Computed values

When Tl2PbTa2O7 in I4/mmm is calculated with r2SCAN, the formation energy is -2.26 eV atom⁻¹.

We ran HSE06 on Cs3Ca2NpSe6 in C2/m, #12 and found that its theoretical bandgap is 1.49 eV.

We ran r²SCAN+rVV10 shifted to the HSE06 gap on C4H12N2O8SeU in C2/m, #12 and found that its principal index of refraction at λ = 589 nm with vibration direction 28° from c is 1.64, its refractive index for 589 nm light polarised parallel to the b-axis is 1.70 and its real part of the refractive index at 589 nm with the electric field 34° off the a axis is 1.71.

When RhInGa in Pnma, #62 is calculated with r2SCAN, the principal EFG component V_zz at the Ga site is -5.06 ×10²¹ V/m², the asymmetry parameter of the electric field gradient at Ga is 0.66, the Ga quadrupolar coupling constant C_Q (absolute value) is 20.9 MHz and the Ga NQR frequency ν_NQR (highest line) is 11.2 MHz.

We ran r2SCAN on Cs2Sc2Sb2O7 in P-3m1, #164 and found that its electron band mass is 0.92 m_0.

When Cr2Rh3Ir3 in Pm is calculated with r2SCAN, the mean atomic volume is 13.6 Å^3/atom.

When CePaSe3 in Pnma, #62 is calculated with r²SCAN+rVV10, the selenium 4p occupation number per atom is 4.4 and the selenium 4p band centre (filled states only, Fermi level at zero) is -3.87 eV.

When lutetium scandate in P63cm, #185 is calculated with r2SCAN, the NN Sc–O separation is 2.03 angstrom and the NN Lu–O separation is 2.24 angstrom.

When Mn4GeSe8 in R-3m, #166 is calculated with r2SCAN, the avg. Bader charge (Mn) is 1.17 e, the avg. Bader charge (Ge) is 0.84 e and the avg. Bader charge (Se) is -0.69 e.

We ran r2SCAN on CrAsSe in P213 and found that its average QTAIM atomic volume of Cr is 11.4 Å^3, its average QTAIM atomic volume of As is 22.4 Å^3 and its average QTAIM atomic volume of Se is 23.7 Å^3.

When erlichmanite (osmium disulfide) is calculated with r2SCAN, the elastic tensor component C11 is 490 GPa, the elastic tensor component C12 is 67.7 GPa and the elastic tensor component C44 is 121 GPa.

We ran r²SCAN+rVV10 on KPuGeSe4 in P21, #4 and found that its Ge quadrupolar coupling constant C_Q (absolute value) is 8.32 MHz and its Ge NQR frequency ν_NQR (highest line) is 1.32 MHz.

We ran r2SCAN on CuIn8 in I4/mmm, #139 and found that its mean atomic volume is 24.1 Å^3/atom.

When Y9C4OI8 in Pmmn, #59 is calculated with r²SCAN+rVV10, the mean atomic volume is 27.4 Å^3/atom. In the lab, it shows a volume of 27.47 Å³/atom (diffraction).

When Y5Pd2In in I4/mcm, #140 is calculated with r2SCAN, the orbital-resolved DOS at E_F for Y 4d (eV⁻¹ per Y atom) is 1.15, the orbital-resolved DOS at E_F for Pd 4d (eV⁻¹ per Pd atom) is 0.13, the orbital-resolved DOS at E_F for In 5s (eV⁻¹ per In atom) is 0.022 and the orbital-resolved DOS at E_F for In 5p (eV⁻¹ per In atom) is 0.58.

We ran r2SCAN on Ba2Au4Ge3Si in P-4m2, #115 and found that its real permittivity ε′ at 633 nm is -3.3 and its ε_2 at 633 nm is 13.

When C34H24F6MnN4O8 in P-1 is calculated with r²SCAN+rVV10, the formation energy is -0.40 eV atom⁻¹.

When Er2SiO4Se in Pbcm, #57 is calculated with r2SCAN, the avg. Bader charge (Er) is 2.18 e, the avg. Bader charge (Si) is 3.30 e, the avg. Bader charge (O) is -1.60 e and the avg. Bader charge (Se) is -1.27 e.

When CsHg2InCl4 in P1, #1 is calculated with r²SCAN+rVV10, the energy above the ground-state hull is 134 meV/atom, the atomisation energy per atom is 2.51 eV atom⁻¹, the crystal density is 5.13 g/cc and the SOC-corrected formation energy is -1.221 eV atom⁻¹.

We ran r²SCAN+U shifted to the HSE06 gap on NaCrHfO4 in Imma, #74 and found that its direct optical absorption onset E_onset at 1 μm⁻¹ is 4.87 eV, its theoretical excess of the optical onset over the energy gap is 0.28 eV, its direct optical absorption onset E_onset at 10 μm⁻¹ is 5.22 eV, its direct optical absorption coefficient α at λ = 589 nm is 0.00 per μm and its limiting efficiency of a 0.5-micrometre-thick solar cell based on the direct absorption spectrum is 0.0 %.

We ran r2SCAN on Ir2AgZn3 in Cmmm, #65 and found that its energy width ΔE of the hyperbolic window is 0.00 eV and its interband ε_2 averaged over 800–2500 nm is 25.

We ran r2SCAN on CaBiRhO6 in P-31c and found that its log-log slope of magnetic moment versus volume is 0.35 and its bulk modulus (K) is 86.6 GPa.

We ran r2SCAN on Y5AsS4 in Immm, #71 and found that its mean atomic volume is 21.8 Å^3/atom.

When LaScPd in P4/nmm is calculated with r2SCAN, the imaginary dielectric function ε_2 (interband only) at 0.5 eV is 43, the imaginary dielectric function ε_2 (interband only) at 0.75 eV is 21, the imaginary dielectric function ε_2 (interband only) at 1 eV is 22, the imaginary dielectric function ε_2 (interband only) at 1.25 eV is 24, the imaginary dielectric function ε_2 (interband only) at 1.5 eV is 20 and the imaginary dielectric function ε_2 (interband only) at 2 eV is 20.